Computed values

Calculations on MgScAu4Zn2 (R-3m, rhombohedral) (ordered R-3m structure with 50% unlike-atom pairs) with LDA yield a density of states within about 0.4 eV of the Fermi level of 0.373 states/eV per atom.

With r²SCAN+D3(BJ), we obtain for C26H18Se2 (P-1, triclinic) a lowest optical phonon at the zone centre (negative if imaginary) of 26.76 cm⁻¹.

With HSE06, we obtain for FeCoPd4Ni10 (C2/m, monoclinic) a calculated band gap of 0.00 eV.

With PET-OMat-S (machine-learned potential), we obtain for TiCo2CuAlGa (Pmm2) (Pmm2 order with 50% unlike pairs) a volume of 12.8 Å³/atom.

With r2SCAN, we obtain for uranium digermanide (Cmmm, orthorhombic) (under biaxial strain of +1.5% in the (100) plane) a density of states within about 0.2 eV of the Fermi level of 0.994 states/eV per atom, a spin polarisation near the Fermi level of 47.31 % and a largest spin moment on one atom of 1.932 μB. Experiment gives unstrained UGe2 (orthorhombic, Cmmm) an ordered moment of 1.4 μB (for U, quoted from earlier experiment).

Calculations on C28H14Cl2N4 (P-1, triclinic) with M06-SX yield a calculated smallest direct gap of 0.491 eV.

With PBEsol, we obtain for LuMn6Se8 (Fm-3m, cubic) (+2% strain along [111], no Poisson relaxation) (remark: not the ground state) a mean distance to the nearest neighbour of 2.524 Å, a shortest distance from Se to its first shell of neighbours of 2.488 Å and a longest distance from Se to its first shell of neighbours of 2.509 Å.

With BEEF-vdW, we obtain for Sb2STe2 (P2/m, monoclinic) an energy of formation of -0.14 eV/atom.

With r²SCAN+SOC, we obtain for Y4Ir7Pb6 (Im-3m, cubic) (keeping the Y4Ir7Ge6 lattice) a density of states within about 0.4 eV of the Fermi level of 0.329 states/eV per atom.

With vdW-DF3-opt2, we obtain for GaAlSTeSe (P1, triclinic) (under biaxial strain of -1.5% in the (100) plane) a hole mass (harmonic mean over directions) of 0.516 m_e.

Calculations on ordered Cd0.375Hg0.625O (P1, triclinic) (P = 2 GPa) with rev-vdW-DF2 yield a mean electron mass of 1.83 m_e.

Calculations on ZrTi7Au2Ag2 (I4mm, tetragonal) (under biaxial strain of +2.25% in the (001) plane) with r2SCAN yield a lattice constant a of 4.368 Å, a lattice constant c of 22.39 Å, a density of 8.052 g/cm³, a mean distance to the nearest neighbour of 2.837 Å, a shortest distance from Zr to its first shell of neighbours of 2.936 Å and a longest distance from Zr to its first shell of neighbours of 3.090 Å.

Calculations on RuAl2 (I4/mmm, tetragonal) (+1% uniaxial strain parallel to [110]) with AM05 yield a calculated band gap of 0.00 eV. Measurements on unstrained RuAl2 (Fddd) find a band gap of 0.3 eV (polycrystal, 95% dense, Arrhenius fit of resistivity above 500 K).

With HSE06, we obtain for CN (Pnnm, orthorhombic) (P = 16 GPa) a lattice constant a of 3.865 Å, a lattice constant b of 5.160 Å, a lattice constant c of 2.336 Å, a density of 3.710 g/cm³, a mean distance to the nearest neighbour of 1.411 Å and a shortest distance from N to its first shell of neighbours of 1.411 Å. In the lab, CN (Pnnm) shows a = 3.935 Å (single crystal, synchrotron single-crystal XRD, on the paper's own axes).

Calculations on RuAuCu4 (Pmmm, orthorhombic) with r2SCAN yield an energy of formation of 0.15 eV/atom.

Calculations on SrAuGa6 (P4/mmm, tetragonal) with HSE06 yield a density of states within about 0.2 eV of the Fermi level of 0.216 states/eV per atom.

With PBEsol, we obtain for TaCu8 (I4/mmm, tetragonal) (keeping the TaCo8 lattice) a density of states within about 0.2 eV of the Fermi level of 0.533 states/eV per atom.

With HSE06+D3, we obtain for LuGaCl6 (C2) a mean distance from the Lu site to its 6 nearest neighbours of 2.597 Å.

With SevenNet-l3i5 (machine-learned potential), we obtain for InAl4PSb4 (I-4, tetragonal) (P = 1.5 GPa) a volume of 28.4 Å³/atom.

With HSE06, we obtain for Sc3Ag3VTe8 (R-3m) (at 6 GPa) a net moment of 0.12 μB/atom.

With BEEF-vdW, we obtain for Rh2Co (C2/m, monoclinic) a net moment of 0.95 μB/atom.

With SOGGA11, we obtain for Cu2Au6In (Immm, orthorhombic) (remark: doubtful: it relaxed to a cell whose proportions differ from the given one's by over 8%) an energy of formation of -0.08 eV/atom.

Calculations on Fe2PtNi9 (P4/mmm, tetragonal) with EAM (force field) yield a shear modulus (Hill average) of 70.77 GPa, a Young's modulus (Hill average) of 187.2 GPa, an elastic constant C11 of 228.1 GPa, an elastic constant C12 of 150.5 GPa, an elastic constant C13 of 154.3 GPa and an elastic constant C33 of 211.8 GPa.

Calculations on Cu5Co3PtNi (P4mm, tetragonal) with LDA yield a net moment of 0.52 μB/atom.

With PET-OMat-S (machine-learned potential), we obtain for Y6Au4AlGa (Fmmm, orthorhombic) a volume of 23.4 Å³/atom.

With r2SCAN, we obtain for Y2NiZn (P21/m) a density of states within about 0.2 eV of the Fermi level of 0.835 states/eV per atom.

Calculations on Hf2NbGe2 (P4/mbm, tetragonal) with r2SCAN yield a density of 10.97 g/cm³, a mean distance to the nearest neighbour of 2.637 Å, a lattice constant a of 6.930 Å, a lattice constant c of 3.750 Å and a mean distance from the Hf site to its 6 nearest neighbours of 2.785 Å.

Calculations on Mo4Pt5Pd (P4/mmm, tetragonal) with MS1 yield a density of states within about 0.2 eV of the Fermi level of 0.801 states/eV per atom.

With LDA, we obtain for Ta9Ir (C2/m) (-2% uniaxial strain along [010]) a density of states within about 0.2 eV of the Fermi level of 0.938 states/eV per atom.

With PBEsol, we obtain for K4Ag3AuZr2S8 (C2, monoclinic) a lattice constant a of 11.82 Å, a lattice constant b of 11.88 Å, a lattice constant c of 7.118 Å, a density of 4.070 g/cm³, a mean distance to the nearest neighbour of 2.659 Å and a β of the conventional cell of 114.4 °.

With r²SCAN+D3(BJ), we obtain for Sn5SSe5Te4 (P3m1) (+2% biaxial strain in the (0001) plane) a density of states within about 0.4 eV of the Fermi level of 0.218 states/eV per atom, an energy relative to the unstrained cell of 6.324 meV/atom and a mean in-plane stress, positive in tension of 1.820 GPa.

Calculations on SbAlB2P4 (P3m1) (on the lattice of GaAlB2P4) with PBEsol yield a density of states within about 0.2 eV of the Fermi level of 0.483 states/eV per atom.